Calculated properties

zinc-blende InP (space group F-43m), (110) surface, 12.6 Å film by DFT-LDA -> IP 5.36 eV; vs lab value: ionisation energy 5.69 eV (zincblende, (110) face, 300 K, photoemission)
B1 CdO by DFT-LDA -> average volume per atom 12.4 A^3/atom; vs lab value: volume 12.94 Å³/atom (diffraction)
PdAu (space group R-3m), under -0.5% of biaxial strain in the (0001) plane ({111} on the underlying cubic axes) by DFT (PBEsol) -> lattice constant a 2.818 Å, length of lattice vector c 13.70 Å
Hf3SeS5 (space group P31m), freestanding sheet, number of layers: 1 by HSE06 hybrid DFT -> calculated band-gap energy 1.88 eV; vs lab value: bulk Hf3SeS5 (alloy, P-3m1): band gap 1.73 eV (300 K, optical absorption edge)
InGa2Al3P6 (space group Cm) by DFT (PBEsol) -> lattice constant a 6.768 Å, length of lattice vector b 11.73 Å, length of lattice vector c 6.758 Å
Ti2Nb2CN3 (space group I4/mmm) by DFT (PBEsol) -> heat of formation -1.42 eV per atom
LaFeGe3 (space group I4mm), (100) surface, 8.6 Å film by DFT (PBEsol) -> vacuum work function 3.96 eV
Mg2PdAg (space group P4/mmm), Li at the Ag position (Li(Ag)), sublattice concentration 1/8 by DFT (PBEsol) (remark: doubtful: it includes the strain energy of another functional's geometry) -> energy of substitution 0.18 eV
spinel ZnGa2O4, neutral vacancy on the Ga sublattice (V(Ga)), 28-atom host supercell by DFT (PBE) -> net spin magnetization integrated over the cell 3 μ_B, highest spin magnetic moment among all atomic sites 0.372 μ_B
fluorite-type PtIn2(111) slab, 14.9-Å-thick slab by DFT (PBEsol) -> DOS within ~0.2 eV of EF 0.386 states/eV per atom
α-NaCoO2, neutral O self-interstitial (O(i)), relative to the pure elements, supercell of 28 atoms by DFT (PBEsol) -> E_f 1.76 eV
Ge4Si3C (space group R3m), P at the Ge position (P(Ge)) (site 2 of 4), sublattice concentration 1/16 by GFN1-xTB (tight binding) -> DOS within ~0.4 eV of EF 0.168 states/eV per atom